DFT results

DFT (PBE) run on YNb3C3 (P-6m2, No. 187), +3% biaxial strain in the (0001) plane, other dimensions held finished: near-Fermi-level density of states (DOS, window half-width ≈ 0.2 eV) = 1.059 states/eV per atom, E(ε) − E(0) = 31.40 meV/atom, mean in-plane stress σ_∥ (positive = tensile) = 8.795 GPa
RPBE run on ordered Sc0.5Ga0.5N (Cm, No. 8) finished: E_form = -1.05 eV atom⁻¹
PET-MAD-S 1.6 (machine-learned potential) run on cubic Cs3AlF6 (Fm-3m, No. 225), +1% uniaxial strain along [110] finished: E(ε) − E(0) = 0.147 meV/atom, uniaxial normal stress (compression negative) = 0.242 GPa
SevenNet-l3i5 (machine-learned potential) run on LiAg2Sb (Fm-3m, No. 225) finished: volume = 19.5 Å³/atom
Stillinger-Weber (force field) run on CdHgSSe (P3m1, No. 156), -3% biaxial strain in the (0001) plane finished: E(ε) − E(0) = 17.87 meV/atom, mean in-plane stress σ_∥ (positive = tensile) = -3.721 GPa
DFT (PBEsol) run on Fe3Co2Mn (P-3m1, No. 164), +1.5% biaxial strain in the (0001) plane finished: a = 4.013 angstrom, lattice constant c = 4.798 angstrom, density = 8.445 g/cm^3, average nearest-neighbor distance ⟨d_NN⟩ = 2.396 angstrom, minimum first-shell distance around Co = 2.395 angstrom, longest Co–X distance (X = first-shell neighbor) = 2.452 angstrom
DFT (PBEsol) run on Au (Im-3m) finished: near-Fermi-level density of states (DOS, window half-width ≈ 0.2 eV) = 0.283 states/eV per atom, average Fermi velocity = 13.95 10⁵ m/s, elastic tensor component C11 = 174.3 GPa, elastic tensor component C12 = 186.5 GPa, elastic tensor component C44 = 78.68 GPa
vdW-DF-C09 run on WMoS2Se2 (P3m1, No. 156), +0.75% biaxial strain in the (0001) plane finished: computed lowest direct band-gap energy E_dir = 1.410 eV; vs measured: WMoS2Se2 (alloy, P63/mmc): optical gap = 1.74 eV (nanostructure, UV-Vis absorbance)